At the LAK level, Cd incorporated on the Ga sublattice (CdGa) in alpha-gallium fluoride (site fraction 1/8) shows a total spin magnetic moment of the cell of 1 μB and a largest atomic spin magnetic moment of 0.157 μB.
At the TPSS level, the (100) surface of RbO (Immm, no. 71) (d_slab = 4.2 Å) (remark: doubtful: it includes the strain energy of another functional's geometry) shows a γ_surf of 0.3 J/m2.
According to r2SCAN meta-GGA, a neutral F interstitial (F_i) in InAl2N3 (P3m1, no. 156) (cell size N_atoms = 36) has a largest displacement of a host atom of 0.139 Å.
According to DFT (PBEsol), cadmium tin arsenide (R-3m, no. 166) has a density of states N(E) averaged over approximately EF ± 0.4 eV of 0.508 states/eV per atom.
According to SevenNet-l3i5 (machine-learned potential), the (001) surface of rocksalt silver bromide (Fm-3m, no. 225) (d_slab = 5.8 Å) has a γ_surf of 0.1 J/m2.
At the PBE+D3(BJ) level, Sn incorporated on the Ga sublattice (SnGa) (site 1 of 3) in ordered In0.25Ga0.75S (P3m1, no. 156) (site fraction 1/12) shows a substitution energy of 1.6 eV.
According to DFT (PBEsol), ordered Sc0.5In0.5N (R-3m, no. 166) has an average high-frequency dielectric constant of 9.116 and a long-wavelength refractive index n∞ averaged over polarisation directions of 3.019.
At the DFT (PBE) level, ordered In0.25Ga0.75N (Amm2, no. 38) (biaxial ε∥ = -0.5% in (010) ∥ {110}_cubic) shows an a-axis length of 3.285 Å, a unit-cell parameter b of 6.641 Å and a c-axis length of 9.334 Å.
At the DFT (PBEsol) level, a neutral N-site vacancy (VN) (site 3 of 8) in ordered Ge0.5Si2.5N4 (Pm, no. 6) (pure-element reservoirs, 28-atom supercell) shows a formation energy of 3.4 eV.
At the DFT (PBE) level, In4P3Sb (I-42m) (remark: doubtful: the gap is so narrow that the bands may be inverted) shows a hole conductivity effective mass (directional harmonic mean) of 0.064 m0.
At the HSE06 hybrid DFT level, cubic boron arsenide (F-43m, no. 216) shows a computed smallest valence-to-conduction band gap at the same k-point of 4.103 eV. Measurements on BAs (F-43m) find a smallest direct gap of 4.12 eV (zinc blende, 300 K, spectroscopic ellipsometry).
According to HSE06@PBE, a (0001) film of CaMg2Sb2 (thickness ~8 Å, Zn replacing the outermost Mg atoms) has a computed smallest valence-to-conduction band gap at the same k-point of 0.901 eV.